First-principles data

Compound  Symmetry  System  Theory  Remark  Result  observed
monoclinic LaSe$_2$Cl$_2$  C2/m  -  HSE06+D3(BJ)  doubtful  electron band mass 0.43 mₑ  -
tetragonal RhPt$_2$Sn  P4/mmm  +2.4% uniaxial strain along [110], other dimensions held  PBEsol  -  frequency of the lowest Γ-point optical mode (negative values denote imaginary frequencies) 94.31 cm^-1  -
triclinic CuAgCdSnSTe$_3$  P1  -  HSE12s  -  calculated E$_{gap}$ 0.78 eV  -
orthorhombic CsPbBr$_3$  Pnma  +1.6% uniaxial strain along [010]  r2SCAN  -  frequency of the lowest Γ-point optical mode (negative values denote imaginary frequencies) 19.18 cm^-1; direction-averaged optical dielectric constant 3.630; long-wavelength refractive index n$_∞$ averaged over polarisation directions 1.905  -
cubic Mn$_6$InGaC$_2$  Fm$\bar{3}$m  +1% uniaxial strain along [001]  HISS  -  calculated E$_{gap}$ 0.00 eV  -
trigonal Si$_3$Ge$_2$Sn  P3m1  -  r2SCAN  doubtful: the gap is so narrow that the bands may be crossed or inverted  calculated E$_{gap}$ 0.13 eV  -
monoclinic CoC$_2$N$_2$S$_2$  C2/m  -  SCAN+rVV10  -  volume per atom 16.0 Å3/atom  volume 16.72 Å³/atom (300 K, diffraction)
trigonal SrLaAg$_2$Sn$_2$  P$\bar{3}$m1  -  LDA  -  density of states N(E) averaged over approximately E$_F$ ± 0.2 eV 0.570 states/eV per atom  -
cubic PdGe  P2$_1$3  at 10 GPa  optB88-vdW  -  frequency of the lowest Γ-point optical mode (negative values denote imaginary frequencies) 64.92 cm^-1  -
SbRuO3  R3c  on the lattice of SbCrO3  r2SCAN  -  density of states N(E) averaged over approximately E$_F$ ± 0.4 eV 0.539 states/eV per atom  -
triclinic Hg$_4$Zn$_4$Se$_5$S$_3$  P1  -  MACE-MPA-0 (machine-learned potential)  -  isotropic aggregate V$_S$ 1.718 km s⁻¹; Debye temperature from elastic constants 194.8 K  -
cubic BeZn$_3$Te$_4$  P$\bar{4}$3m  +1.5% biaxial strain in the (001) plane  r2SCAN  -  frequency of the lowest Γ-point optical mode (negative values denote imaginary frequencies) 60.69 cm^-1; direction-averaged optical dielectric constant 7.603; long-wavelength refractive index n$_∞$ averaged over polarisation directions 2.757; optical anisotropy Δn (n$_e$ − n$_o$) -0.032  -